DFT results

Calculations on orthorhombic Li5SbS4 (space group Cmc21) with DFT-HSE06 yield a theoretical VBM–CBM gap of 2.00 eV.
With LDA against the same mixture, we obtain for cubic Na2Sn2O3 (space group I213) (compare: mixture) a LDA decomposition energy (compound minus competing-phase mixture) of 123 meV atom⁻¹.
With r²SCAN+rVV10, we obtain for monoclinic Cs2Zn10P3Br13 (space group Cm) an E_f of -0.98 eV atom⁻¹.
With DFT-r2SCAN, we obtain for tetragonal PtAu2 (space group I4/mmm) a total magnetic moment per atom of 0.00 μB/atom.
Calculations on rhombohedral Sc2TaMoC4 (space group R-3m) with isotropic Eliashberg theory in PBEsol yield an isotropic Eliashberg Tc of 11.2 K.
Calculations on hexagonal Cs3GaTe3 (space group P63/m) with DFT-r2SCAN yield a frequency of the highest optical mode at q = 0 neglecting LO–TO splitting of 240 cm^-1, a wavenumber of the most intense infrared absorption band of 240 cm^-1, a relative contribution of the strongest band to the total infrared intensity of 57 %, an IR intensity of the strongest mode of 274 km/mol per formula unit and a total integrated infrared absorption intensity per unit volume of 1.21 km/mol per Å³.
Experiment gives BiSBr (Pnma) a smallest direct gap of 2.03 eV (film, photothermal deflection spectroscopy). With DFT-HSE06, we obtain for BiSBr (space group Pnma) a theoretical smallest direct band-gap energy Eg,dir of 2.47 eV.
With a fit to the RPA's screening (on r²SCAN's bands), we obtain for monoclinic Ca3In2N4 (space group C2/c) a screening parameter μ of 1.33 Å⁻¹.
Calculations on hexagonal LiPtSb (space group P63mc) with DFT-r2SCAN yield a total magnetic moment per atom of 0.00 μB/atom.
Calculations on K2VO2(BO3) (space group Pm) with DFT-r2SCAN yield a density ρ of 3.02 g/cm3, an energy relative to competing phases of 141 meV atom⁻¹ and an E_coh of 5.36 eV atom⁻¹.
As measured, Na2UO4 (phase not stated) has a density of 5.51 g/cm³. With DFT-r2SCAN, we obtain for orthorhombic sodium monouranate (Na2UO4) (space group Pbam) a density ρ of 5.97 g/cm3, an energy relative to competing phases of -28 meV atom⁻¹ and an E_coh of 5.53 eV atom⁻¹.
Calculations on cubic antiperovskite Mg3AsN with DD-r²SCANH with spin-orbit coupling yield a difference between the lowest direct and fundamental band gaps (E_dir − Eg) in DD-r2SCANH of 0.00 eV.
With DFT-PBEsol, we obtain for tetragonal NiPtGe (space group P4/nmm) an electrical resistivity at 300 K of 12.0 μΩ cm.
With DFT-r2SCAN, we obtain for hexagonal ordered Na0.5Li1.5Hg (space group P6/mmm) a density ρ of 5.71 g/cm3, an energy relative to competing phases of 51 meV atom⁻¹, an E_coh of 1.37 eV atom⁻¹ and an electronic density of states at the Fermi level N(EF) of 0.35 per eV per atom.
With DFT-r2SCAN, we obtain for tetragonal ZrNbCN (space group P4/mmm) a total magnetic moment per atom of 0.00 μB/atom.
Calculations on Nb2Se9 (space group P-1) with r²SCAN+rVV10 yield a theoretical smallest direct band-gap energy Eg,dir of 0.95 eV.